Calculations on RbHgF3 [Pm-3m] (+3% biaxial strain in the (001) plane) with DFT (PBE) yield a ρ of 5.539 g/cm3, a mean NN distance of 2.517 Å, a minimum first-shell coordination distance d_min of F of 2.266 Å, a distance from fluorine to the furthest atom in its first coordination sphere of 2.382 Å and a strain along the (001) plane normal of -2.046 %.
With optB88-vdW, we obtain for ordered Hf0.5Zr0.5O2 [I41/a] (remark: doubtful) a hole effective mass (harmonic mean over directions) of 1.601 m0.
Calculations on LiNb4O5F [P4/mmm] with SevenNet-l3i5 (machine-learned potential) yield a B0 of 159 GPa.
With DFT (PBE), we obtain for Pt2GeSi [Pmc21] (-4.5% uniaxial strain along [010]) a mean density of states in a window of roughly ±0.2 eV centred on EF of 0.242 states/eV per atom, a strain energy per atom of 15.38 meV/atom and an applied uniaxial stress (σ > 0 for tension) of -6.635 GPa.
With DFT (PBEsol), we obtain for Ga4Cl7 [R-3m] (at 6 GPa) a mean atomic volume of 21.0 Å³ per atom.
Calculations on Si5GeN8 [Cc] (+2% biaxial strain in the (001) plane) with r2SCAN meta-GGA yield a cell length a of 7.961 Å, a lattice parameter b of 13.83 Å, a lattice constant c of 5.616 Å, a ρ of 3.491 g/cm3, a mean NN distance of 1.747 Å and a minimum first-shell coordination distance d_min of N of 1.724 Å.
Calculations on a sheet of SnO (-1.2% biaxial strain in its plane) with WC yield an IP of 5.42 eV.
Calculations on Na2CaSnO4 [C2/m] (+0.8% biaxial strain in the (010) plane) with DFT (PBEsol) yield a distance from oxygen to the furthest atom in its first coordination sphere of 2.673 Å and a strain along the (010) plane normal of -0.310 %.
Calculations on Sr4CoPd4P5 [Cmcm] with DFT (PBE) yield a theoretical k-mesh bandgap (can be wider than the actual bandgap, values under 0.1 eV given as 0) of 0.00 eV.
Calculations on zabuyelite (Li2CO3) (+2.4% biaxial strain in the (001) plane) with DFT (PBEsol) yield a theoretical direct band gap of 5.022 eV. As measured, unstrained Li2CO3 (C2/c) has an optical gap of 7.5 eV (roughly, between 7.1 and 7.6 eV by the onset's assumed shape, at 295 K, by reflection electron energy loss spectroscopy).
With DFT (PBEsol), we obtain for Ni3Cu3Sn2 [Pm] a mean density of states in a window of roughly ±0.2 eV centred on EF of 0.492 states/eV per atom.
Calculations on rhombohedral KNbO3 [R3m] (started as R3c) with DFT (PBE) yield a ρ of 4.459 g/cm3, a mean NN distance of 2.071 Å, a cell length a of 5.735 Å, a lattice constant c of 7.061 Å and a smallest separation between any niobium atom and another atom of 1.893 Å. Experimentally, KNbO3 (Amm2) has a density of 4.59 g/cm³ (298 K).
Calculations on MgSn3 [P63/mmc] with PET-OMat-S (machine-learned potential) yield a lowest optical-branch frequency at the BZ center (negative for an imaginary mode) of 28.41 cm^-1.
With PBE+D3(BJ), we obtain for W2HfS4Se2 [Cm] a formation energy from the elements of -0.94 eV atom⁻¹.
With DFT (PBE), we obtain for a sheet of PbSe (on the lattice of SnSe) an IP of 4.35 eV.
Calculations on Ta2SiGe [Pmmm] with WC yield a mean density of states in a window of roughly ±0.2 eV centred on EF of 0.447 states/eV per atom.